Computed values

crystal, symmetry, case, expt., method, remark, net moment [μB/atom]
ZrCo3Si7, R-3c, -, -, PBE, -, 0.00
alpha-Sr2VO4, "I4/mmm, tetragonal", -, -, HSE06, -, 0.14
KLaRu2O6, "P4/mmm, tetragonal", -2% biaxial strain in the (100) plane, -, PBEsol, doubtful, 0.00
PbCaRu2O6, "I-42m, tetragonal", -1% uniaxial strain along [100], -, PBE, -, 0.34
K3Mn2Cl7, I4/mmm, -, -, HSE06, -, 0.83
FeNi, "P4/mmm, tetragonal", on the lattice of FePd, "unstrained FeNi (alloy, Fm-3m): saturation moment per atom 1.64 μB (magnetic induction)", PBE, -, 1.74
RuFe2Pd, "P4/mmm, tetragonal", -1.6% biaxial strain in the (001) plane, -, PBE, doubtful, 0.00
rhombohedral Cr2S3, R-3, -, -, PW91, -, 0.00
InCr2SbO6, "R3, rhombohedral", -, -, r2SCAN, -, 0.60
K2WCuF6, "Fm-3m, cubic", -, -, PBE, -, 0.00
RbFeGe3O8, "C2, monoclinic", -, -, PBE+U, -, 0.00
W2MoReSe8, "P3m1, trigonal", -1% uniaxial strain along [1-100], -, PBE+D3(BJ), -, 0.01